Calculated properties

Ag2Cd [I4/mmm], -0.75% biaxial strain in the (001) plane by PET-OMAD-S (machine-learned potential) → V/N 18 Å³ per atom
Heusler ZrCu2Al [Fm-3m] by PBE → density 6.668 g/cm3, nearest-neighbor distance averaged over all atoms 2.707 Å, lattice parameter a 6.252 Å, ⟨d⟩ from the Al site to its 8 NNs 2.707 Å; vs observed: a = 6.215 Å (Cu2MnAl type)
Pd3Ni3GeSi2 [P-6], -3% biaxial strain in the (0001) plane by PBE → density of states within about 0.2 eV of the Fermi energy 0.273 states/eV per atom
luzonite-type Ga3InP4 by PBE0 → theoretical band gap 2.8 eV
hexagonal KFe2Hg9 [P6/mmm] by PBE → V/N 26 Å³ per atom
orthorhombic TiNbVN3 [Imm2] by PBE → density of states within about 0.2 eV of the Fermi energy 0.553 states/eV per atom, DOS spin polarization near E_F 14.26 %, highest spin moment of any atom 0.755 Bohr magnetons
tetragonal Li6CdO4 [P4_2/nmc] by MACE-MPA-0 (machine-learned potential) (remark: without LO-TO splitting) → ω_max(Γ) 613 1/cm
tetragonal PdPtNi2 [P4mm], in the unit cell of CoPtNi2 by PBE → density of states within about 0.2 eV of the Fermi energy 1.321 states/eV per atom, average electron speed at the Fermi level 2.824 10⁵ m/s, DOS spin polarization near E_F -48.82 %, highest spin moment of any atom 0.723 Bohr magnetons, direction-averaged Drude plasma frequency 6.248 eV, unscreened plasma energy in the basal plane 6.606 eV
In5S5Cl [P21/m], +2.25% biaxial strain in the (001) plane by PBE → strain energy 3.979 meV per atom, average in-plane stress (tensile positive) 1.140 GPa
cubic GaAl3N4 [P-43m], [001]–[110] shear strain: +3.6% by PBE → theoretical band gap 3.3 eV; vs observed: Al0.75Ga0.25N (alloy, wurtzite, P63mc): band gap = 5.25 eV (film, 300 K, deep-UV photoluminescence)
cubic Cu2FeH6 [Fm-3m] by PBE → ΔE_f 0.3 eV atom⁻¹
rutile WO2 [P42/mnm], -1.5% biaxial strain in the (001) plane by PBEsol → density of states within about 0.2 eV of the Fermi energy 0.264 states/eV per atom
trigonal V2SSe2 [P-3m1], at p = 2 GPa by PBE+D3(BJ) (remark: doubtful) → unit-cell parameter c 9.775 Å, volumetric strain -10.24 %
hexagonal BaBPF10 [P-62m], +0.5% (0001) biaxial strain by PBE (remark: doubtful) → reciprocal of the direction-averaged inverse hole effective mass 7.613 mₑ
InGaP2 [P3m1], +3% shear strain between [11-20] and [1-100] by CHGNet 0.3.0+D3(BJ) (machine-learned potential) → strain energy 0.502 meV per atom, shearing stress (τ) 0.255 GPa
triclinic SbAsNb2O8 [P1] by HSEsol → theoretical band gap 2.8 eV
Cs2CuAlI6 [P4/mmm] by PET-OMAD-S (machine-learned potential) → V/N 36 Å³ per atom
TiN (titanium mononitride) by PBEsol → C44 170.0 GPa; vs observed: C44 = 163 GPa (cubic)
monoclinic LuGa3O6 [Cm] by MACE-MPA-0 (machine-learned potential) (remark: without LO-TO splitting) → ω_max(Γ) 745 1/cm
orthorhombic TiGeO4 [Cmmm], in the unit cell of SnGeO4 by PET-OMat-S+D3(BJ) (machine-learned potential) → bulk modulus K 140 GPa
hexagonal LaOs3Pb2 [P6/mmm], at p = 3 GPa by PBEsol → V/N 20 Å³ per atom
rhombohedral MoSTe [R3m], (0001) in-plane biaxial strain of +2.4%, no out-of-plane cell relaxation by vdW-DF-cx → strain energy 15.56 meV per atom, average in-plane stress (tensile positive) 4.713 GPa
monoclinic Ru2Cl3Br3 [Pm] by LDA → V/N 22 Å³ per atom
CuAl2-type dimolybdenum boride by SCAN → V/N 12 Å³ per atom; vs observed: volume = 12.15 Å³/atom (diffraction)
AgCu11Al4 [P-4m2] by EAM (force field) (remark: doubtful: it relaxed to a cell whose proportions differ from the given one's by over 8%) → C44 47.53 GPa
orthorhombic BN (boron nitride) [Fmm2], under uniaxial strain of +2.4% in the [100] direction by r²SCAN+rVV10 → V/N 9 Å³ per atom; vs observed: unstrained BN (F-43m): volume = 5.91 Å³/atom (diffraction)
cubic Ag2TaNbO6 [Fm-3m] by WC → theoretical smallest direct gap 1.579 eV
MoPBr [P-6m2] by rVV10 → ΔE_f -0.1 eV atom⁻¹
orthorhombic PbSi3CGe3 [Pmm2] by PBEsol → V/N 20 Å³ per atom
CdZn2O3 [P63mc], +2.4% uniaxial strain along [0001] by r²SCAN (remark: without LO-TO splitting) → ω_max(Γ) 579 1/cm
InGa3Te4 [P3m1] by PET-MAD-S 1.6+D3(BJ) (machine-learned potential) → bulk modulus K 28 GPa
rhombohedral RhIrNiAl [R3m] by r²SCAN → theoretical band gap 0.0 eV